Simulation summary

Hf₂N₂O [C2/c], (001) slab, d_slab = 9.6 Å / PBE0@PBE / calculated smallest direct gap 2.632 eV
InGaS₃ [R3c], (112̄0) slab, d_slab = 6.4 Å / PBE0@PBE / calculated smallest direct gap 2.785 eV; vs observed: bulk InGaS3 (P61): band gap = 2.73 eV (imaging spectroscopic ellipsometry)
Ga₂Al₂P₃As [Cm], (010) slab, d_slab = 7.9 Å / DFT (PBEsol) / calculated smallest direct gap 1.538 eV
α-SnSe [Pnma], sheet, 2 layers / HSEsol / calculated smallest direct gap 1.428 eV; vs observed: bulk SnSe (orthorhombic layered, Pnma): smallest direct gap = 1.06 eV (single crystal, 300 K, spectroscopic ellipsometry)
Zn₆SSe₅ [Cm] / HSE06@PBE / calculated smallest direct gap 2.232 eV
thallium indium disulfide-III [P6₃/mmc], (112̄0) slab, d_slab = 3.8 Å / DFT (PBEsol) / calculated smallest direct gap 1.975 eV; vs observed: bulk TlInS2 (layered, C2/c): smallest direct gap = 2.58 eV (10 K, absorption and reflection spectroscopy)
ScCu₃In₂O₆ [C2/m], (010) slab, d_slab = 4.9 Å / PBE+U / calculated smallest direct gap 0.956 eV
Cd2HgS2Te [P3m1], (11-20) surface, 6.4 Å film / HSEsol / calculated smallest direct gap 2.057 eV
Cd₂PCl [P3m1], (112̄0) slab, d_slab = 6.5 Å / HSE06 hybrid DFT / calculated smallest direct gap 1.978 eV
ordered In₀.₅Ga₀.₅N [P3m1], (112̄0) slab, d_slab = 10.1 Å / DFT (PBE) / calculated smallest direct gap 0.774 eV; vs observed: In0.5Ga0.5N (alloy, wurtzite, P63mc): band gap = 1.75 eV (film, 295 K, optical absorption)
Sc₂TiSiO₇ [Cm], (010) slab, d_slab = 13.0 Å / DFT (PBE) / calculated smallest direct gap 3.829 eV
γ-GaSe [R3m], sheet, 4 layers / r²SCAN+rVV10 / calculated smallest direct gap 1.519 eV; vs observed: GaSe (R3m): band gap = 2.3 eV (film, doped, 3 layers, 77 K, Scanning tunnelling spectroscopy)
H₄CdZnO₄ [P2/m] / PBEsol+D3 / calculated smallest direct gap 1.950 eV
diamond-cubic Ge [Fd-3m], (001) surface, 8.5 Å film, hydrogen-capped / DFT (PBE) / calculated smallest direct gap 1.220 eV
Cs₂LiCl₃ [Cmcm] / PBE+D3 / calculated smallest direct gap 5.130 eV
ordered RuGe₀.₅Si₀.₅ [P2₁] / HSE03 (remark: doubtful: the step to a band edge, which was taken from another method's bands, may not hold here) / calculated smallest direct gap 0.623 eV; vs observed: RuGe0.5Si0.5 (alloy, P213): band gap = 0.2 eV (electrical transport)